Calculated properties

GeSi6Sn5 (P31m) by r2SCAN → bulk modulus B 66 GPa
GeLi8O8Si (Amm2) by rigid-ion Morse (force field) → bulk modulus B 115 GPa
AuPdSn8 (C222) by PET-OMat-S (machine-learned potential) → bulk modulus B 50 GPa
MoSeTe (P63mc) by PET-OMat-S+D3(BJ) (machine-learned potential) → bulk modulus B 57 GPa
As2Ni6P (P-6) by MACE-MPA-0 (machine-learned potential) → bulk modulus B 159 GPa
S5Se2Sn4Te (Cm) by MACE-MPA-0 (machine-learned potential) → bulk modulus B 34 GPa
W2MoSi6 (C222) by MACE-MPA-0+D3(BJ) (machine-learned potential) → bulk modulus B 323 GPa
AsP3Nb4O16 (P1) by SevenNet-0 (machine-learned potential) → bulk modulus B 50 GPa
CNbTa (P3m1) by r2SCAN → bulk modulus B 252 GPa
Cd2HgS4Zn (Amm2) by SevenNet-l3i5 (machine-learned potential) → bulk modulus B 55 GPa
Ir3O8Ru (Cmmm) by LDA → bulk modulus B 327 GPa
Al7As4BSb4 (Pm) by MACE-MPA-0 (machine-learned potential) → bulk modulus B 61 GPa
Pb2Se3Sn4Te3 (P2/m) by SevenNet-0 (machine-learned potential) → bulk modulus B 38 GPa
AuPt (P4/mmm) by r2SCAN → bulk modulus B 207 GPa
HfGeO4 (hafnium germanate) (P2/c) by PBE → bulk modulus B 170 GPa [experimental value: HfGeO4 (I41/a): bulk modulus = 242 GPa (high-pressure angle-dispersive powder X-ray diffraction)]
TiTaAl2 (Pmmm) by MACE-MPA-0 (machine-learned potential) → bulk modulus B 156 GPa
PSb2Y3 (Immm) by MACE-MPA-0 (machine-learned potential) → bulk modulus B 67 GPa
L12 PdAu3 (Pm-3m) by r²SCAN+rVV10 → bulk modulus B 173 GPa
Br3PSc2 (P4/mmm) by LDA → bulk modulus B 67 GPa
Al3Ga2PSb4 (R3m) by PET-OMat-S (machine-learned potential) → bulk modulus B 52 GPa
As2Br2HfTi (Pm) by PBE+D3(BJ) → bulk modulus B 33 GPa
BaSrZrTiO6 (Pmmm) by PBE → bulk modulus B 158 GPa
As3Nb2P (Cm) by PET-OMAD-S (machine-learned potential) → bulk modulus B 129 GPa
AgCu5Sn2 (Amm2) by PET-OMat-S (machine-learned potential) → bulk modulus B 97 GPa
Ba2O6TiZr (P4/mmm) by r2SCAN → bulk modulus B 173 GPa
rock-salt NaCl (Fm-3m) by SevenNet-l3i5 (machine-learned potential) → bulk modulus B 25 GPa [experimental value: bulk modulus = 24.9 GPa (halite, 298 K, adiabatic)]
Al3GaSb4 (P-43m) by PET-OMat-S (machine-learned potential) → bulk modulus B 49 GPa
HfN6Ta3Zr2 (P-62m) by PET-OMAD-S (machine-learned potential) → bulk modulus B 271 GPa
Ge2SeSnTe2 (P3m1) by PET-MAD-S 1.6 (machine-learned potential) → bulk modulus B 28 GPa
Al5As3Sb2 (R3m) by MACE-MPA-0 (machine-learned potential) → bulk modulus B 64 GPa
Al2GaN6Sc2Y (C2) by MACE-MPA-0 (machine-learned potential) → bulk modulus B 193 GPa
PdNiSi2 (P21) by MACE-MPA-0 (machine-learned potential) → bulk modulus B 162 GPa